Calculated properties

C₁₄H₈Fe₂N₆O₄S₄ (P1̄, No. 2), pressure: 8 GPa
functional: r2SCAN+D3(BJ)
remark: doubtful
reciprocal of the direction-averaged inverse hole effective mass: 1.641 m_0

C7H7ClO4 (P-1), at 2 GPa
functional: LDA
reciprocal of the direction-averaged inverse hole effective mass: 3.216 m_0

ordered MgSn₀.₅Ge₀.₅O₂ (Cm, No. 8)
functional: r²SCAN
reciprocal of the direction-averaged inverse hole effective mass: 0.791 m_0

C₅H₁₀N₂O₅ (C2/c, No. 15), pressure: 0.5 GPa
functional: HSE06+D3(BJ)
remark: doubtful
reciprocal of the direction-averaged inverse hole effective mass: 8.431 m_0

K₂SrPbI₆ (Fm3̄m, No. 225)
functional: PBEsol
remark: doubtful
reciprocal of the direction-averaged inverse hole effective mass: 0.801 m_0

GaBN₂ (Pmma, No. 51)
functional: r2SCAN+rVV10
remark: doubtful
reciprocal of the direction-averaged inverse hole effective mass: 0.769 m_0

Sr₂CaO₂I₂ (C2/m, No. 12)
functional: r2SCAN-L
reciprocal of the direction-averaged inverse hole effective mass: 1.453 m_0

Hf₂SnS₂Se₄ (P3m1, No. 156), pressure: 2 GPa
functional: LDA
remark: doubtful: the gap is so narrow that the bands may be inverted
reciprocal of the direction-averaged inverse hole effective mass: 0.247 m_0

C₂H₆Zn (P2₁/c, No. 14)
functional: HSE12
remark: doubtful
reciprocal of the direction-averaged inverse hole effective mass: 2.733 m_0

chalcopyrite CuGaTe₂ (I4̄2d, No. 122), [110] axis strained uniaxially by -0.5%
functional: GLLB-SC
reciprocal of the direction-averaged inverse hole effective mass: 0.161 m_0
experiment: CuGaTe2 (I-42d): hole mass = 0.65 m_e (powder, doped, 300 K, density-of-states mass from measured Seebeck and Hall data)

TiSiC₂ (P6₃mc, No. 186), [112̄0] axis strained uniaxially by +0.75%
functional: LDA
remark: doubtful
reciprocal of the direction-averaged inverse hole effective mass: 1.520 m_0

MgCdZnSnS₄ (I4̄, No. 82)
functional: LMBJ
reciprocal of the direction-averaged inverse hole effective mass: 0.880 m_0

YAlCO (R-3m), -1.6% uniaxial strain along [11-20]
functional: MS0
reciprocal of the direction-averaged inverse hole effective mass: 0.437 m_0

Pb4SSe2Te (P4mm)
functional: r²SCAN
reciprocal of the direction-averaged inverse hole effective mass: 0.310 m_0

GaAl₅SbAs₅ (Pmm2, No. 25), shear strain of +1.5% between the [100] and [010] directions
functional: r²SCAN
reciprocal of the direction-averaged inverse hole effective mass: 0.283 m_0
strain energy E_s: 0.505 meV atom⁻¹
stress in shear: 0.452 GPa

Ca4Sn2S3O5 (Pm), +1% biaxial strain in the (001) plane, other dimensions held
functional: r²SCAN
remark: doubtful
reciprocal of the direction-averaged inverse hole effective mass: 0.876 m_0